Computed values

HSE06 run on SrCaCdP2 (#36) finished: calculated band gap = 1.82 eV
HSE06 run on ordered W0.75Mo0.25C (#44), (100) face, 4.3 Å slab (remark: doubtful: it includes the strain energy of another functional's geometry) finished: surface energy = 4.21 J/m²
PET-OMAD-S (machine-learned potential) run on ordered Si0.5Sn0.5 (#10), neutral silicon antisite on the tin site (next to 4 Sn), Sn-rich limit, 24-atom supercell finished: formation energy = -0.41 eV
BLYP run on Co3Pt2Al, (110)-oriented slab, thickness ≈ 8 Å, indexed as {110} in the underlying tetragonal cell finished: density of states within about 0.2 eV of the Fermi level = 1.314 states/eV per atom, spin polarisation near the Fermi level = -55.91 %, largest spin moment on one atom = 1.946 μB
r2SCAN run on Sc4BiSb2 (#122), neutral interstitial hydrogen atom, calculated in a cell of 28 atoms finished: largest shift of a host atom = 0.164 Å
r2SCAN+rVV10 run on TiIrNi2Ge2 (#99) finished: density of states within about 0.4 eV of the Fermi level = 0.892 states/eV per atom
r2SCAN+SOC run on CaIrGaSn (#36), (110) face, 11.8 Å slab (remark: doubtful) finished: density of states within about 0.2 eV of the Fermi level = 0.421 states/eV per atom
PBEsol+DMFT run on La3CuO6 (#36) finished: largest lasting moment of a d shell in the paramagnet = 1.138 μB, largest instantaneous moment of a d shell = 1.268 μB
GAM run on MgIn2Bi (#123), neutral interstitial carbon atom, calculated in a cell of 32 atoms finished: density of states within about 0.4 eV of the Fermi level = 0.475 states/eV per atom
v2-sregTM run on Ga3NPSb (#156), (11-20) face, 3.7 Å slab finished: ionization potential = 5.48 eV
SevenNet-l3i5 (machine-learned potential) run on CeIr2Ge2 (#129) finished: volume = 18.5 Å³ per atom [expt.: volume 18.14 Å³/atom (diffraction)]
PBEsol run on ZrIrSb (#111) finished: elastic constant C33 = 237.5 GPa, elastic constant C44 = 57.22 GPa, highest zone-centre vibration of the computed cell = 251.7 cm⁻¹, Poisson's ratio (Hill average) = 0.319, longitudinal speed of sound in a polycrystal = 4.703 km/s, transverse speed of sound in a polycrystal = 2.424 km/s [expt.: ZrIrSb (F-43m): longitudinal speed of sound 4.479 km/s (polycrystal, 97% dense, 295 K, ultrasonic measurement), transverse speed of sound 2.486 km/s (polycrystal, 97% dense, 295 K, ultrasonic measurement)]